DFT results

Task: estimate the r2SCAN result for MoUSi (Pnma).
Answer: energy of formation -0.40 eV per atom

As measured, Ni2Sc (Fd-3m) has a formation enthalpy of -129 kJ/mol, or -0.446 eV per atom (give or take 0.024, by direct synthesis calorimetry).
Task: estimate the r2SCAN result for C15 Ni2Sc.
Answer: energy of formation -0.49 eV per atom

Task: estimate the r2SCAN+rVV10 result for USbTe (P4/nmm).
Answer: energy of formation -0.93 eV per atom

Q: What does HSE06 give for BiScTe3 (R3m)?
A: The energy of formation is -0.83 eV per atom.